Simulation summary

* trigonal Rb2NaCoH6 (rubidium sodium cobalt hydride) in P-3m1, +2.4% shear strain between [0001] and [1-100]: hybrid DFT (HSE06) calculated band gap 4.18 eV
* rhombohedral In2Al3BN6 in R3: SCAN+rVV10 mean electron effective mass 0.29 m_e
* triclinic C18H10Cl2O2S2 in P-1: HSE06+D3 calculated smallest direct gap 2.076 eV; vs experimental value: optical gap = 2.08 eV (295 K, optical spectroscopy)
* rhombohedral Sc6TaO12 (scandium tantalum oxide) in R-3: MACE-MPA-0 (machine-learned potential) shear modulus (Hill average) 70.13 GPa, Young's modulus (Hill average) 183.6 GPa, elastic constant C11 246.6 GPa, elastic constant C12 116.5 GPa, elastic constant C13 109.9 GPa, elastic constant C33 274.6 GPa
* triclinic C18H12F4 in P-1, +1% uniaxial strain along [010]: rVV10 (remark: doubtful: the cell isn't fully relaxed) hole mass (harmonic mean over directions) 0.604 m_e, energy relative to the unstrained cell -0.041 meV/atom, uniaxial stress, positive in tension 0.131 GPa
* K4Au4SnPb in C2: AM05 (remark: doubtful: it includes the strain energy of another functional's geometry) formation energy -0.19 eV/atom
* tetragonal Mo-Al compound Mo2Al3 in I4/mmm: DFT (PBEsol) volume 15.1 Å³/atom
* C in C2/m, -0.5% uniaxial strain along [100]: MEAM (force field) (remark: doubtful: it relaxed to a cell whose proportions differ from the given one's by over 8%) energy relative to the unstrained cell 0.110 meV/atom, uniaxial stress, positive in tension -1.297 GPa
* monoclinic Cu-Ag-Al compound Cu4Ag2Al9 in C2/m: DFT (r2SCAN) shortest distance from Cu to its first shell of neighbours 2.578 Å, longest distance from Cu to its first shell of neighbours 2.960 Å
* tetragonal SnGeP2 in I-42d: DFT (r2SCAN) density 4.629 g/cm³, mean distance to the nearest neighbour 2.456 Å, lattice constant a 6.596 Å, lattice constant c 8.355 Å, mean distance from the Sn site to its 4 nearest neighbours 2.798 Å
* B3AlNP3 in Amm2: GFN1-xTB (tight binding) (remark: without LO-TO splitting) highest zone-center phonon frequency 778 cm-1
* monoclinic K-Cd-Zn-Sn compound K4CdZnSn2 in C2/m, C2/m order with 33% unlike pairs: PBE0 (remark: doubtful: it includes the strain energy of another functional's geometry) energy relative to the C2/m order with 100% unlike pairs -2.577 meV/atom